ScNaTe2 (P-3m1) by GGA-PBEsol => elastic constant C$_{13}$ 19.28 GPa, elastic constant C$_{33}$ 57.24 GPa, elastic constant C$_{44}$ 20.34 GPa, ν$_{VRH}$ 0.251, speed of sound (longitudinal, polycrystalline) 3.652 km s⁻¹, polycrystalline transverse sound velocity 2.106 km s⁻¹
monoclinic Cs$_3$RbCu$_2$P$_2$ (Pm) by r2SCAN meta-GGA => lattice parameter a 6.314 Å, length of lattice vector b 6.239 Å, c-axis lattice parameter 7.013 Å, ρ$_{calc}$ 4.342 g/cm³, nearest-neighbor distance averaged over all atoms 2.893 Å, β (conventional cell) 111.2 degrees
tetragonal YTiInAl (P4mm), constrained to the YScInAl lattice by MS-B86bl => net magnetic moment μ 0.3 μB/atom
orthorhombic CuSe$_2$ (Pnnm) by r2SCAN meta-GGA => ρ$_{calc}$ 6.268 g/cm³, nearest-neighbor distance averaged over all atoms 2.412 Å, lattice parameter a 5.031 Å, length of lattice vector b 6.196 Å, c-axis lattice parameter 3.765 Å, average Se-site bond length (first coordination sphere) 2.339 Å [observed: a = 5.025, b = 6.194, c = 3.745 Å (diffraction, on the paper's own axes)]
tetragonal TaRu$_3$AlZn (I4/mmm) by r²SCAN+SOC => ΔH$_f$ -0.5 eV per atom
hexagonal SrNi$_2$Ge (P6$_3$/mmc) by r2SCAN meta-GGA => ρ$_{calc}$ 6.059 g/cm³, nearest-neighbor distance averaged over all atoms 2.531 Å, lattice parameter a 4.097 Å, c-axis lattice parameter 10.47 Å, mean distance d$_{avg}$ of the 8 nearest atoms from the Sr site 3.202 Å
monoclinic Ga$_2$Al$_2$PSb$_2$As (C2) by r2SCAN meta-GGA => ΔH$_f$ -0.4 eV per atom
L12 CrPd$_3$, sheared by +4.5% between the [110] and [001] axes by BLYP (remark: not the ground state) => density of electronic states g(E) within roughly 0.2 eV on either side of the Fermi level 1.585 states/eV per atom, Fermi velocity averaged over the Fermi surface 2.374 10⁵ m/s, spin polarization near the Fermi level 50.87 %, maximum atom-resolved spin moment 3.116 Bohr magnetons, E$_{strain}$ 6.368 meV per atom, shear stress 2.862 GPa
triclinic Pt$_4$AsP$_6$N (P1) by r2SCAN meta-GGA => ΔH$_f$ -0.5 eV per atom
CrSnS2 (R-3m) by HSE06 hybrid DFT (remark: not the ground state) => V/N 21 Å³ per atom
VSe (P63/mmc), +2% uniaxial strain along [0001], other dimensions held by HSE06 hybrid DFT (remark: not the ground state) => net magnetic moment μ 1.5 μB/atom
tetragonal Ca$_2$Pb$_3$Bi$_2$O$_2$ (P$\bar{4}$m2) by HSE06 hybrid DFT (remark: without LO-TO splitting) => highest optical phonon frequency at Γ 323 1/cm
orthorhombic In$_2$GaAsSb$_2$ (Imm2) by r²SCAN0 => calculated bandgap 0.8 eV
monoclinic In$_2$PbI$_4$ (C2/m) by GGA-PBEsol => reciprocal of the direction-averaged inverse hole effective mass 0.754 m₀
orthorhombic SrCaRh$_4$Sn$_4$ (Cmmm), uniaxial strain ε = +3% along [001] by GGA-PBEsol => V/N 22 Å³ per atom
hexagonal Nb$_2$BAs (P6$_3$/mmc) by GGA-PBEsol => ΔH$_f$ -0.8 eV per atom
tetragonal Ba$_4$PbO$_5$ (I4) by GGA-PBEsol => elastic constant C$_{33}$ 123.4 GPa, elastic constant C$_{44}$ 34.00 GPa, ν$_{VRH}$ 0.272, speed of sound (longitudinal, polycrystalline) 4.296 km s⁻¹, polycrystalline transverse sound velocity 2.405 km s⁻¹, Debye temperature from elastic wave velocities 288.9 K
tetragonal AgNiSn (P4/nmm) by GGA-PBEsol (remark: without LO-TO splitting) => highest optical phonon frequency at Γ 216 1/cm
trigonal Cd$_3$Hg$_5$S$_6$Se$_2$ (P3m1) by r²SCAN+rVV10+SOC => calculated bandgap 0.0 eV
rhombohedral MgInAlO$_4$ (R3m) by r2SCAN meta-GGA => lattice parameter a 3.280 Å, c-axis lattice parameter 25.11 Å, ρ$_{calc}$ 4.900 g/cm³, nearest-neighbor distance averaged over all atoms 1.939 Å, smallest first-neighbour distance of oxygen 1.851 Å, longest O bond length in the first coordination shell 2.177 Å
CoSn2 (I4/mcm) by HSE06 hybrid DFT => density of electronic states g(E) within roughly 0.2 eV on either side of the Fermi level 0.306 states/eV per atom
triclinic Al$_4$SeS$_3$H$_4$ (P1) by optB88-vdW (remark: doubtful: the cell isn't fully relaxed) => ΔH$_f$ -0.7 eV per atom
tetragonal B$_2$NP (P$\bar{4}$m2), (110) biaxial strain, ε = -1.5% by GGA-PBEsol => wavenumber of the lowest-lying optical phonon at the Brillouin zone centre (negative if imaginary) 254.7 1/cm
tetragonal MoRu$_2$Ni (P4/mmm) by MACE-MPA-0 (machine-learned potential) => wavenumber of the lowest-lying optical phonon at the Brillouin zone centre (negative if imaginary) 92.85 1/cm